C15 PuCo2: theory against experiment

Volume. Experiment gives 14.55 Å³/atom (diffraction). Calculations give 15.18 Å³/atom with r²SCAN.

Density. In the lab it is 13.35 g/cm³ (Cu2Mg type, X-ray). Calculations give 13.2 g/cm³ with r²SCAN.